With vdW-DF3-opt1, we obtain for V2GaC (P63/mmc) (+2.4% biaxial strain in the (10-10) plane) a DOS within ~0.2 eV of EF of 0.615 states/eV per atom. With SG4, we obtain for WSbBi (I4/mmm) (+0.8% uniaxial strain along [001]) a DOS within ~0.2 eV of EF of 0.457 states/eV per atom. Calculations on AuSn5Sb4 (I4/mmm) with DFT-LDA yield a DOS within ~0.2 eV of EF of 0.547 states/eV per atom. With TM, we obtain for rhombohedral NiGaPb2O6 (R3) a DOS within ~0.2 eV of EF of 0.307 states/eV per atom, a spin polarisation in the vicinity of the Fermi level of 7.03 % and a highest spin moment of any atom of 1.605 μ_B. Calculations on Ta2MnIn (P4/mmm) (on the lattice of Hf2MnIn) with r²SCAN+SOC yield a DOS within ~0.2 eV of EF of 1.049 states/eV per atom. Calculations on orthorhombic CrMoAs2 (Pmc2_1) (at 12 GPa) with LAK yield a DOS within ~0.2 eV of EF of 0.582 states/eV per atom. When unstrained Ni0.5Pt0.5 (alloy, Fm-3m) is measured, the ordered moment is 0.28 μB (for Ni, magnetic diffuse neutron scattering). With DFT (r2SCAN), we obtain for L10 NiPt (shear strain of +1.5% between the [001] and [100] directions) a DOS within ~0.2 eV of EF of 0.998 states/eV per atom, an avg. Fermi velocity vF of 4.106 10⁵ m/s, a spin polarisation in the vicinity of the Fermi level of -62.10 %, a highest spin moment of any atom of 0.948 μ_B, an energy relative to the unstrained structure of 1.261 meV atom⁻¹ and a τ_shear of 2.054 GPa. With optPBE-vdW, we obtain for NiPt2Cu4 (R3m) a DOS within ~0.2 eV of EF of 0.751 states/eV per atom, a spin polarisation in the vicinity of the Fermi level of -37.51 % and a highest spin moment of any atom of 0.541 μ_B. Calculations on rhombohedral YCuO3 (R-3c) with hybrid DFT (HSE06) yield a DOS within ~0.2 eV of EF of 0.160 states/eV per atom. With DFT (r2SCAN), we obtain for orthorhombic Mg3GaSn4 (Pmmm) a DOS within ~0.2 eV of EF of 0.401 states/eV per atom. With DFT-LDA, we obtain for monoclinic PdPt4 (C2/m) ([010] axis strained uniaxially by -1%) a DOS within ~0.2 eV of EF of 1.894 states/eV per atom. Calculations on cubic TiRh2Ga (Fm-3m) with rSCAN yield a DOS within ~0.2 eV of EF of 0.783 states/eV per atom and an avg. Fermi velocity vF of 2.669 10⁵ m/s. With PBEsol+SOC, we obtain for trigonal Hf2TaS5Te (P3m1) a DOS within ~0.2 eV of EF of 0.376 states/eV per atom. Calculations on rhombohedral Ti2NiAl3 (R-3m) (in the Hf2NiAl3 lattice) with DFT-LDA yield a DOS within ~0.2 eV of EF of 1.207 states/eV per atom and a highest spin moment of any atom of 0.000 μ_B. Calculations on trigonal Rh5Ni (P-3m1) with hybrid DFT (HSE06) yield a DOS within ~0.2 eV of EF of 0.700 states/eV per atom, a spin polarisation in the vicinity of the Fermi level of 10.12 % and a highest spin moment of any atom of 1.323 μ_B. With vdW-DF-cx, we obtain for CrV3P4 (Pm) (+1% biaxial strain in the (001) plane) a DOS within ~0.2 eV of EF of 0.541 states/eV per atom. Calculations on orthorhombic Ru4CoNi3 (Imm2) (at 10 GPa) with DFT (PBEsol) yield a DOS within ~0.2 eV of EF of 1.124 states/eV per atom, a spin polarisation in the vicinity of the Fermi level of -4.82 % and a highest spin moment of any atom of 0.891 μ_B. With DFT-LDA, we obtain for tetragonal CuNi2In (I-4m2) (in the PtNi2In lattice) a DOS within ~0.2 eV of EF of 0.649 states/eV per atom, an avg. Fermi velocity vF of 4.534 10⁵ m/s and a highest spin moment of any atom of 0.000 μ_B. With DFT (PBEsol), we obtain for rhombohedral Sc2Fe3Ir (R-3m) (moments aligned ↑↑↓) a DOS within ~0.2 eV of EF of 1.234 states/eV per atom, a spin polarisation in the vicinity of the Fermi level of -12.58 %, a highest spin moment of any atom of 1.542 μ_B and an energy referenced to the calculation started from parallel spins of 96.69 meV per Fe atom. With DFT (PBEsol), we obtain for Y4PtGa3 (Imm2) (at 2 GPa) a DOS within ~0.2 eV of EF of 0.751 states/eV per atom. Calculations on cubic NiW (Pm-3m) with DFT (r2SCAN) yield a DOS within ~0.2 eV of EF of 1.338 states/eV per atom and an avg. Fermi velocity vF of 3.199 10⁵ m/s. Calculations on cubic NbMnRuGa (F-43m) ((001)-plane biaxial strain: -4.5%, cell clamped out of plane) with DFT (PBEsol) yield a DOS within ~0.2 eV of EF of 0.854 states/eV per atom, an avg. Fermi velocity vF of 2.428 10⁵ m/s, a spin polarisation in the vicinity of the Fermi level of -65.27 %, a highest spin moment of any atom of 0.772 μ_B, an E_MAE (easy axis > 0) of -0.003 meV atom⁻¹ and a magnetocrystalline anisotropy energy density (positive for an easy axis) of -0.041 MJ/m³. With DFT (PBEsol), we obtain for monoclinic FeCoPtNi (P2/m) (under biaxial strain of +1% in the (100) plane) a DOS within ~0.2 eV of EF of 0.875 states/eV per atom, an avg. Fermi velocity vF of 3.274 10⁵ m/s, a spin polarisation in the vicinity of the Fermi level of -55.57 %, a highest spin moment of any atom of 2.874 μ_B, an energy relative to the unstrained structure of 3.212 meV atom⁻¹ and an average of the two in-plane principal stresses (tension taken as positive) of 4.407 GPa. Calculations on trigonal Sn3S2Te4 (P3m1) ([11-20] axis strained uniaxially by +3%) with r²SCAN+D3(BJ) yield a DOS within ~0.2 eV of EF of 0.201 states/eV per atom and a σ (uniaxial, tension positive) of 1.674 GPa.